Ca$_3$BeN$_2$O (P4/mmm)
functional: r2SCAN meta-GGA
average electron effective mass: 0.38 m₀

SnSi$_3$ (Pmmn), under biaxial strain of -0.75% in the (010) plane
functional: GW (G0W0@r2SCAN)
calculated energy band gap: 0.82 eV

MgInAlO$_4$ (R3m)
functional: r2SCAN+rVV10
calculated E$_g$^dir: 3.470 eV

CaZrO$_3$ (R$\bar{3}$c)
functional: HSE06 hybrid DFT
remark: doubtful: two programs disagree under PBEsol
average distance from each atom to its closest neighbor: 2.132 Å

CuZn$_2$GaS$_4$ (I$\bar{4}$2m)
functional: TM
V/N: 18.9 A^3/atom
experiment: volume 19.03 Å³/atom (299 K, diffraction)

Sr$_2$In$_2$O$_5$ (P4/mmm)
functional: r2SCAN meta-GGA
remark: doubtful
hole eff. mass (directional harmonic avg.): 0.826 m₀

CsKRbIrH$_6$ (F$\bar{4}$3m)
functional: r2SCAN+SOC
V/N: 16.7 A^3/atom

InAl4As4Sb (R3m)
functional: DFT (PBEsol)
isotropic aggregate V$_S$: 2.815 km/s
Debye temperature derived from elastic moduli: 318.9 K

VRuAgAu (Pmmm)
functional: DFT (PBEsol)
magnetization M: 0.26 μB/atom

AlB2-type CrB$_2$ (P6/mmm)
functional: OFR2
V/N: 7.7 A^3/atom
experiment: volume 7.82 Å³/atom (diffraction)

AlP (I4/m), at 1 GPa
functional: DFT (PBEsol)
lattice parameter a: 8.701 Å
c-axis lattice parameter: 3.481 Å
calculated density: 2.922 g/cm3
average distance from each atom to its closest neighbor: 2.378 Å
mean bond length between the Al site and its 9 nearest neighbours: 2.804 Å
experiment: AlP (cubic, F-43m) at ambient pressure: density 2.4 g/cm³ (300 K)

CuSiO$_3$ (Pmma)
functional: LC-ωPBE
remark: not the ground state
magnetization M: 0.20 μB/atom

CaAg (Cmcm)
functional: r2SCAN meta-GGA
formation enthalpy: -0.31 eV atom⁻¹
experiment: formation enthalpy -56 kJ/mol, or -0.2902 eV/atom (alpha-TlI type, solution calorimetry)

HfNb$_2$Au$_9$ (P$\bar{3}$m1)
functional: r2SCAN meta-GGA
remark: doubtful: two programs disagree under PBEsol
N(E) within ~0.4 eV of E$_F$: 1.310 states/eV per atom

CaSn$_2$Se$_3$ (P$\bar{3}$m1)
functional: TASK
average electron effective mass: 0.24 m₀

Bi2SiO5 (Cmc21), -1% biaxial strain in the (100) plane
functional: r2SCAN meta-GGA
strain energy: 1.408 meV atom⁻¹
mean in-plane stress σ$_∥$ (positive = tensile): -1.635 GPa